DFT results

PdRuV6 (Pm-3, cubic) | BEEF-vdW | theoretical E_gap: 0.00 eV
Cl6HfRb2 (P-3m1, trigonal) | r2SCAN meta-GGA | total (electronic + ionic) dielectric constant: 8.1
Ca3GaZn2 (P4/mmm, tetragonal), +1% biaxial strain parallel to (100), zero out-of-plane strain | HSE06 hybrid DFT | wavenumber of the lowest-lying optical phonon at the Brillouin zone centre (negative if imaginary): 77.89 cm⁻¹
SnSiGe2 (Pmm2), at 3 GPa | r2SCAN meta-GGA | maximum distance from Si to its first-shell neighbors: 2.544 Å | dilatation ΔV/V: -3.980 %
BaAgP (P-6m2), -4.5% uniaxial strain along [0001] | r2SCAN meta-GGA | atomic volume: 25.4 Å^3/atom [expt.: unstrained BaAgP (P63/mmc): volume 25.76 Å³/atom (diffraction)]
ordered Cs0.75Rb0.25Br (Cmmm, orthorhombic), uniaxial strain ∥ [001]: +1% | PET-OMAD-S+D3(BJ) (machine-learned potential) | atomic volume: 42.3 Å^3/atom
Al5AsSb4 (R3m) | HSE06 hybrid DFT | atomic volume: 28.0 Å^3/atom
Mg3Cd (Fm-3m) | SOGGA | wavenumber of the lowest-lying optical phonon at the Brillouin zone centre (negative if imaginary): 116.5 cm⁻¹
Y2Cu2Ga (Cmmm) | r2SCAN meta-GGA | average DOS within approximately ±0.2 eV of the Fermi level: 0.604 states/eV per atom
AlN2P (P-4m2, tetragonal) | DFT (PBEsol) | wavenumber of the lowest-lying optical phonon at the Brillouin zone centre (negative if imaginary): -225.3 cm⁻¹
TiCu2Ga (P4/mmm) | DFT-LDA | average DOS within approximately ±0.2 eV of the Fermi level: 0.961 states/eV per atom | average electron speed at the Fermi level: 3.239 10⁵ m/s | G_Hill: 50.23 GPa | VRH-averaged elastic modulus E: 136.1 GPa | relative energy E_rel (reference: Fm-3m structure): 103.1 meV/atom | Poisson's ratio (Voigt–Reuss–Hill average): 0.354
Ca5OSe4 (I-4m2, tetragonal) | DFT (PBEsol) | atomic volume: 28.9 Å^3/atom
Ru3AuAl4 (Pmmm) | HSEsol | theoretical E_gap: 0.00 eV
Al4Ir2MoNb (P-4m2, tetragonal) | DFT (PBEsol) | wavenumber of the lowest-lying optical phonon at the Brillouin zone centre (negative if imaginary): 83.26 cm⁻¹
Li2Nb2Se3O (P3m1) | r2SCAN meta-GGA | hole conductivity effective mass (directional harmonic mean): 0.877 m_e
CNbTa (P31m, trigonal) | HSE06 hybrid DFT | atomic volume: 13.8 Å^3/atom